DFT results

- ordered Hf0.5Ti0.5C (P4/mmm): r²SCAN resistivity–mean free path product in the basal plane 28.21 10⁻¹⁶ Ω m², ρ_0 × λ (∥ c) 24.38 10⁻¹⁶ Ω m², Hill-averaged Poisson ratio 0.194, longitudinal sound speed in the polycrystalline material 7.415 km/s, v_t (polycrystal) 4.570 km/s, θ_D from elastic constants 666.9 K
- B1 lead telluride, +2.25% biaxial strain in the (001) plane, other dimensions held: PBE E_strained − E_unstrained 10.96 meV per atom, mean in-plane normal stress in the tension-positive convention 2.144 GPa
- calcium cyanamide (R-3m): PET-OMAD-S (machine-learned potential) (remark: without LO-TO splitting) highest optical phonon frequency at Γ 2044 cm-1; vs measured: highest zone-centre phonon 2031 cm⁻¹ (powder, IR absorption)
- CaAs2O6 (P-31m): PBEsol cell volume per atom 12 Å³/atom